First-principles data

compound	space group	case	functional	remark	calculated bandgap [eV]	measured
rhombohedral VFe	No. 166	-	rSCAN	doubtful	0.00	-
alpha-GeS	-	2D sheet, 3 layers	GLLB-SC	-	2.39	GeS (Pnma): band gap = 1.6 eV (nanostructure, 60 layers, absorption edge)
RuNi2Al3	Cmmm	(100) surface, 4.0 Å film	GGA-PBEsol	-	0.00	-
orthorhombic Nb$_3$BC	No. 26	-	r²SCAN	-	0.00	-
orthorhombic Ga$_4$P$_3$As	No. 38	-	PBEsol0	-	2.63	GaP0.75As0.25 (alloy, F-43m): band gap = 2.12 eV (300 K, indirect, single-crystal epitaxial film, optical measurement)
tetragonal LiGaO$_2$	No. 123	-	HSE06@PBE	-	2.75	LiGaO2 (orthorhombic, Pna21): band gap = 5.6 eV
monoclinic BeCd$_2$HgSe$_4$	No. 6	-	HSE06@PBE	-	1.13	-
tetragonal Ca$_4$Ti$_2$SiGeO$_{12}$	No. 139	-	GGA-PBE	-	1.86	-
triclinic InGa$_4$As$_2$P$_3$	No. 1	-	HSE06+D3(BJ)	-	1.96	-
tetragonal In$_4$GaPAs$_4$(1 0 0)	No. 119	4.2 Å film	GGA-PBEsol	-	1.17	-
beta-HfNI	-	2D sheet, 2 layers	GGA-PBE	-	0.97	-
cubic antiperovskite Ba$_3$NAs	-	-	HSEsol	-	0.66	-